Simulation summary

In the lab, W0.5Mo0.5Se2 (monolayer, P63/mmc) shows an optical gap of 1.65 eV (monolayer, 12 K, photoluminescence). When Mo_W× in ordered W0.5Mo0.5Se2 (Pmma) (24-atom supercell) is calculated with PBE+D3(BJ), the computed largest gap near EF is 0.757 eV and the computed energy gap between occupied and unoccupied states is 0.757 eV.

We ran LDA on In substituting for Si in NiSi2 (Fm-3m) (1 in 16) (remark: doubtful: it includes the strain energy of another functional's geometry) and found that its substitution energy is 1.00 eV.

We ran PBEsol on Co_Cr in a sheet of Cr2F3Cl3 (doped with 12.5% cobalt) (remark: doubtful) and found that its ionisation energy is 6.14 eV.

When a (110)-oriented Hf2Ta3C5 surface (I4/mmm) (t_film = 4.5 Å) is calculated with PBE, the density of states N(E) averaged over approximately EF ± 0.2 eV is 0.368 states/eV per atom.